hybrid DFT (HSE06) predicts that TaK3S4 (space group I-43m) has a ΔEf of -1.4 eV per atom.

rMS-RPBEl predicts that ω-columbium (space group P6/mmm) (uniaxial [1-100] strain of -1.5%) has a density of states within about 0.2 eV of the Fermi energy of 0.960 states/eV per atom, a mean Fermi velocity ⟨vF⟩ of 4.434 10⁵ m/s, an energy difference ΔE with respect to the unstrained lattice of 2.497 meV/atom and a uniaxial stress (tension positive) of -2.596 GPa.

When Pt3Hf (P63/mmc) is measured, the volume is 15.83 Å³/atom (diffraction). SCAN predicts that L12 Pt3Hf (space group Pm-3m) has a mean atomic volume of 15 Å3/atom.

DFT (r2SCAN) gives Al2GaN3 (space group I4/mmm) (under 20 GPa pressure) (remark: without LO-TO splitting) a highest-frequency Γ mode without LO–TO splitting of 803 cm⁻¹.

optB88-vdW predicts that AgIn4AlSe8 (space group P-42m) has a lowest optical phonon frequency at Γ (imaginary shown as negative) of 25.67 cm⁻¹.

PET-OMAD-S (machine-learned potential) gives WHfAg2O6 (space group R-3) a G_VRH of 65.81 GPa, a Young's modulus E in the Hill approximation of 176.2 GPa, an elastic constant C11 of 282.4 GPa, an elastic constant C12 of 128.6 GPa, an elastic constant C13 of 145.0 GPa and an elastic constant C33 of 238.1 GPa.

hybrid DFT (HSE06) predicts that double perovskite BiErBa2O6 (remark: doubtful: the run may have ended in a false, metastable or unconverged electronic or spin state) has a maximum atom-resolved spin moment of 3.136 μ_B.

DFT (r2SCAN) predicts that AlAgTa (space group I4mm) has a density of states within about 0.2 eV of the Fermi energy of 0.457 states/eV per atom, a mean Fermi velocity ⟨vF⟩ of 4.406 10⁵ m/s, a polarization-averaged intraband plasma energy of 4.279 eV, an unscreened plasma energy in the basal plane of 4.519 eV, a c-axis Drude plasma frequency of 3.755 eV and a ρ × λ (directional average) of 14.92 10⁻¹⁶ Ω m².

WC gives CuLa3N (space group P4/mmm) a ΔEf of -0.6 eV per atom.

PET-OMAD-S (machine-learned potential) gives ordered In0.25Al0.75Sb0.5As0.5 (space group R3m) an elastic constant C44 of 23.66 GPa, an isotropic Poisson ratio (VRH) of 0.284, a Vickers hardness (empirical model) of 4.195 GPa, a polycrystalline P-wave velocity of 4.529 km/s, a transverse wave speed cT in a polycrystalline solid of 2.488 km/s and a ΘD (elastic) of 274.4 K.

DFT (PBEsol) predicts that Mg2CdS2Se (space group Imm2) has a G_VRH of 16.84 GPa, a Young's modulus E in the Hill approximation of 45.85 GPa, an isotropic Poisson ratio (VRH) of 0.361, a polycrystalline P-wave velocity of 4.731 km/s and a transverse wave speed cT in a polycrystalline solid of 2.207 km/s.

Measurements on BAs (F-43m) at ambient pressure find a refractive index of 3.04 (at 908 nm, Fabry-Perot interference). HLE16 predicts that cubic BAs (space group F-43m) (at 12 GPa) has a direction-averaged optical dielectric constant of 8.898, a static refractive index n(0) averaged over directions of 2.983 and an extraordinary minus ordinary refractive index of 0.000.

DFT (PBEsol) gives InZn3AgS5 (space group P1) (remark: without LO-TO splitting) a highest-frequency Γ mode without LO–TO splitting of 343 cm⁻¹.

DFT (PBEsol) predicts that CdCsAs (space group P4/nmm) has a mean atomic volume of 31 Å3/atom.

In the lab, Zr3GeO8 (I-42m) shows a volume of 10.91 Å³/atom (diffraction). DFT (r2SCAN) predicts that Zr3GeO8 (space group P-43m) has a mean atomic volume of 11 Å3/atom.

HSE12 gives CV2 (space group P-3m1) (uniaxial [0001] strain of +3%) a density of states within about 0.2 eV of the Fermi energy of 0.245 states/eV per atom, an energy difference ΔE with respect to the unstrained lattice of 13.43 meV/atom and a uniaxial stress (tension positive) of 12.34 GPa.

Experiment gives unstrained SnCa3O (Pm-3m) a volume of 22.59 Å³/atom (diffraction). rSCAN gives inverse perovskite SnCa3O (+1.5% equibiaxial strain in (111)) a mean atomic volume of 23 Å3/atom.

DFT (r2SCAN) predicts that La3In2Ga (space group P-3m1) (+1.5% uniaxial strain along [11-20], other dimensions held) has a density of states within about 0.2 eV of the Fermi energy of 0.500 states/eV per atom, an energy difference ΔE with respect to the unstrained lattice of 1.947 meV/atom and a uniaxial stress (tension positive) of 1.331 GPa.

r²SCAN+rVV10 gives Zn3Ca2SrBa6 (space group Cmm2) (-1.5% equibiaxial strain in (001)) a density of states within about 0.4 eV of the Fermi energy of 1.096 states/eV per atom, an energy difference ΔE with respect to the unstrained lattice of 1.701 meV/atom and a mean biaxial stress (tension positive) of -0.498 GPa.

As measured, FeInO3 (P63/mmc) has a volume of 11.67 Å³/atom (296 K, diffraction). hybrid DFT (HSE06) gives hexagonal FeInO3 (remark: not the ground state) a mean atomic volume of 12 Å3/atom.

PET-MAD-S 1.6+D3(BJ) (machine-learned potential) gives Rb3CsTeHI (space group Imm2) a G_VRH of 7.14 GPa, a Young's modulus E in the Hill approximation of 18.00 GPa, a highest Γ-point phonon frequency of the simulation cell of 680.9 cm⁻¹, an alloy formation enthalpy from the I4mm parent compounds Cs4TeHI and Rb4TeHI of 20.71 meV/atom, an isotropic Poisson ratio (VRH) of 0.260 and a polycrystalline P-wave velocity of 2.436 km/s.

evGW@r²SCAN predicts that ordered AlP0.4Sb0.6 (space group C2) has a calculated band gap Eg of 2.0 eV.

hybrid DFT (HSE06) predicts that Pd4AuIn (space group C2/m) (remark: without LO-TO splitting) has a highest-frequency Γ mode without LO–TO splitting of 193 cm⁻¹.

SevenNet-0 (machine-learned potential) gives Ag2ZnGeS3Te (space group Cm) a ΔEf of -0.3 eV per atom.

revTPSS predicts that Ni5Fe (space group P-6m2) has a calculated band gap Eg of 0.0 eV.

DFT-LDA gives RhLaH6 (space group R-3m) (remark: without LO-TO splitting) a highest-frequency Γ mode without LO–TO splitting of 1934 cm⁻¹.

rVV10 gives ordered Sn2Se2.5S0.5 (space group P2/m) a density of states within about 0.4 eV of the Fermi energy of 0.474 states/eV per atom, a highest Γ-point phonon frequency of the simulation cell of 191.2 cm⁻¹ and an alloy formation enthalpy from the R-3m parent compounds Sn2Se3 and Sn2S3 of -0.172 meV/atom.

hybrid DFT (HSE06) gives Mg4KSb3 (space group P4/mmm) (remark: without LO-TO splitting) a highest-frequency Γ mode without LO–TO splitting of 279 cm⁻¹.

DFT (PBEsol) predicts that NiAs2 (nickel diarsenide) (space group C2/c) has a ΔEf of -0.2 eV per atom.

vdW-DF gives B3PAsSb (space group Imm2) (at 6 GPa) a calculated minimum direct band gap of 0.776 eV.

B3PW91 predicts that Mg3GeO (space group Pm-3m) has a mean atomic volume of 15 Å3/atom.

DFT (PBEsol) predicts that CsRb2KI4 (space group Cmmm) has a direction-averaged optical dielectric constant of 2.900 and a static refractive index n(0) averaged over directions of 1.703.